Crystal, Space group, Case, Method, Remark, Result, measured
MgZr3N, Pm-3m, -, PBEsol, -, minimum optical phonon frequency ω_min at the Γ point (imaginary modes negative) 176.0 1/cm, -
Au2SnSb2, R-3m, "(0001) biaxial strain, ε = -1.5%", PBEsol, -, density of states within about 0.2 eV of the Fermi energy 0.474 states/eV per atom; mean in-plane normal stress in the tension-positive convention -0.541 GPa, -
TaSe2, R-3m, "+2.4% uniaxial strain along [1-100], other dimensions held", LDA, -, density of states within about 0.2 eV of the Fermi energy 0.600 states/eV per atom; mean Fermi velocity ⟨v_F⟩ 4.541 10⁵ m/s, -
Ta4Mn, I4/m, -, OFR2, -, volume 16.3 Å3/atom, -
B2 ScSb, -, -, MS-PBEl, -, heat of formation -0.66 eV/atom, "ScSb (Fm-3m): formation enthalpy = -224 kJ/mol (298 K, direct synthesis calorimetry)"
C28F14S2, P-1, -, HSE06+D3, doubtful, effective mass of electrons 6.99 m₀, -
Pt3Cu4Sn, C2/m, on the lattice of Pt3Pd4Sn, HSE06, -, theoretical bandgap energy 0.00 eV, -
Ta5C3P2, R-3m, +3% [0001] uniaxial strain, MS-PBEl, -, density of states within about 0.2 eV of the Fermi energy 0.258 states/eV per atom, -
KMnCl3, Pm-3m, P = 4 GPa, SCAN, -, harmonic average of the effective mass of holes over crystal directions 1.177 m₀; maximum spin magnetic moment on a single atom 4.306 μB, "KMnCl3 (orthorhombic, Pnma) at ambient pressure: ordered moment = 3.78 μB (for Mn, 1.4 K)"
Cs2CuNiCl6, P-3m1, fixed Rb2CuNiCl6 cell, LDA, -, density of states within about 0.2 eV of the Fermi energy 0.522 states/eV per atom; spin polarization near the Fermi level 60.70 %; maximum spin magnetic moment on a single atom 1.042 μB, -
B2 NiAl, Pm-3m, -, LAK, -, volume 12.0 Å3/atom, volume = 11.96 Å³/atom (diffraction)
MoPd6Au2, C2/m, -, PBEsol, -, volume 15.1 Å3/atom, -
Cs2PtAs2, Cmcm, -, PBEsol, -, θ_D from the mean sound velocity 128.1 K, -
AuAg, Pm-3m, -, HSE03, -, volume 17.8 Å3/atom, -
Ir12Co2Ru, I4/m, -, r2SCAN, -, density of states within about 0.4 eV of the Fermi energy 0.918 states/eV per atom; spin polarization near the Fermi level -4.80 %; maximum spin magnetic moment on a single atom 1.954 μB, -
CuBiS2, R-3m, -, r2SCAN, -, heat of formation -0.23 eV/atom, "CuBiS2 (Pnma): formation enthalpy = -138.2 kJ/mol (298 K, EMF)"
In4Bi3Sb, I4mm, -, PBEsol, -, theoretical bandgap energy 0.00 eV, -
K4NiO4, C2/m, FM spin arrangement, r2SCAN, -, "unit-cell parameter a 8.822 Å; unit-cell parameter b 6.226 Å; c 5.922 Å; ρ 2.939 g/cm³; average nearest-neighbor distance 2.188 Å; ∠(a, c) of the conventional cell 104.2 deg", -
MoSe2, P21/m, -, HSE06+D3(BJ), -, density of states within about 0.2 eV of the Fermi energy 0.073 states/eV per atom, -
C8H2Cl4O4, C2/m, at 4.5 GPa, HSE06+D3, -, volume 12.0 Å3/atom, -
Cd4Sb2S, I4/mmm, -, r2SCAN+SOC, -, density of states within about 0.2 eV of the Fermi energy 0.326 states/eV per atom, -
Hf8Pd4As3P, Cm, -, r2SCAN, -, "ρ 11.93 g/cm³; average nearest-neighbor distance 2.620 Å; unit-cell parameter a 10.76 Å; unit-cell parameter b 7.501 Å; c 7.759 Å; ∠(a, c) of the conventional cell 110.3 deg", -
BaLi4Sb2, R-3m, -, PET-MAD-S 1.6 (machine-learned potential), -, heat of formation -0.93 eV/atom, -
AuCuIn2Se2Te2, C2, -, PBEsol, -, volume 28.2 Å3/atom, -
FeCo2Ir2ZnGa2, P4mm, -, rVV10, -, density of states within about 0.2 eV of the Fermi energy 0.314 states/eV per atom; spin polarization near the Fermi level 2.53 %; maximum spin magnetic moment on a single atom 2.769 μB, -
NbPdSi, Pnma, -, r2SCAN, -, unit-cell parameter a 6.464 Å; unit-cell parameter b 3.752 Å; c 7.451 Å; ρ 8.358 g/cm³; average nearest-neighbor distance 2.509 Å; shortest Si nearest-neighbour distance 2.418 Å, "a = 6.43, b = 3.767, c = 7.444 Å (Guinier powder X-ray diffraction, on the paper's own axes)"
TiMo2Al2, P4/mbm, -, HSE06, -, theoretical bandgap energy 0.00 eV, -
ZnIn2Te4, -, sheet, PBEsol, -, average nearest-neighbor distance 2.745 Å; thickness between the outermost atoms 10.85 Å; unit-cell parameter a 4.315 Å; average Te-site bond length (first coordination sphere) 2.777 Å, -
moissanite-6H (SiC), -, shear strain of +2.25% between the [1-100] and [11-20] directions, HSE06, -, theoretical direct band gap 4.087 eV; harmonic average of the effective mass of holes over crystal directions 0.647 m₀; median energy of optical excitations 8.893 eV; elastic strain energy 3.346 meV atom⁻¹; shear stress 4.639 GPa, "unstrained SiC (3C, F-43m): smallest direct gap = 5.8 eV (X5v-X1c critical point transition, assigned with band calculation, reflectivity); unstrained SiC (6H, P63mc): hole mass = 1 m_e (single overall value)"
HfGeN2O, Cc, "(001) biaxial strain, ε = -0.5%", PBEsol, -, effective mass of electrons 0.63 m₀, -
BeCdSnPbP4, I-4, -, r2SCAN, doubtful: the gap is so narrow that the bands may be inverted, harmonic average of the effective mass of holes over crystal directions 0.131 m₀, -
Mo5Ru3Ni2, Cm, -, PBEsol, without LO-TO splitting, highest phonon wavenumber at q = 0 (without LO–TO splitting) 273 1/cm, -